First-principles data

Task: estimate the HSE06+D3(BJ) result for SeO2 (P42/mbc) (at 1.5 GPa).
Answer: calculated bandgap 5.06 eV

Q: What does HSE06 give for monoclinic K<sub>2</sub>PdHg<sub>2</sub>Cl<sub>8</sub> (C2/m, monoclinic)?
A: The calculated bandgap is 3.37 eV.

Q: What does HSE06 give for L10 NiPt (P4/mmm, tetragonal) (+1.2% equibiaxial strain in (100))?
A: The calculated bandgap is 0.00 eV.
When unstrained Pt0.5Ni0.5 (alloy, disordered fcc, Fm-3m) is measured, the band gap is 0 eV (a metal, no gap).

Task: estimate the HSE06 result for delafossite SmCuO<sub>2</sub>.
Answer: calculated bandgap 0.00 eV

Task: estimate the HSE06 result for orthorhombic Ga<sub>2</sub>Se<sub>3</sub> (Pnma, orthorhombic) (lattice parameters set to Sb<sub>2</sub>Se<sub>3</sub> values).
Answer: calculated bandgap 1.37 eV
Experimentally, unstrained Ga2Se3 (β, Cc) has a band gap of 1.96 eV (300 K, indirect, electroabsorption).

Q: What does HSE06 give for monoclinic LaInZnTeSe<sub>2</sub> (Pm, monoclinic)?
A: The calculated bandgap is 1.43 eV.

Q: What does LDA give for tetragonal PbS (I4/mmm, tetragonal)?
A: The calculated bandgap is 0.20 eV.
When PbS (Fm-3m) is measured, the band gap is 0.39 eV (300 K).

Task: estimate the HSE06 result for cubic NaTaF<sub>6</sub> (Fm-3m, cubic) (+3% equibiaxial strain in (111)).
Answer: calculated bandgap 8.58 eV

Task: estimate the SOGGA result for CuNiO2 (C2/m) (spins up-up-down).
Answer: calculated bandgap 0.00 eV
Experimentally, CuNiO2 (phase not stated) has a band gap of 2.4 eV (sol-gel film on p-Si).

Task: estimate the MN12-SX result for rhombohedral AgAlO<sub>2</sub> (R-3m, rhombohedral) (lattice parameters set to AgGaO<sub>2</sub> values).
Answer: calculated bandgap 2.81 eV
When unstrained AgAlO2 (3-layer polytype, R-3m) is measured, the band gap is 3.2 eV (powder, diffuse reflectance).

Q: What does optPBE-vdW give for orthorhombic W<sub>2</sub>CoIr (Pmma, orthorhombic) (-0.75% equibiaxial strain in (010))?
A: The calculated bandgap is 0.00 eV.

Q: What does LDA give for trigonal Nb<sub>3</sub>MoSe<sub>2</sub>Te<sub>6</sub> (P3m1, trigonal)?
A: The calculated bandgap is 0.00 eV.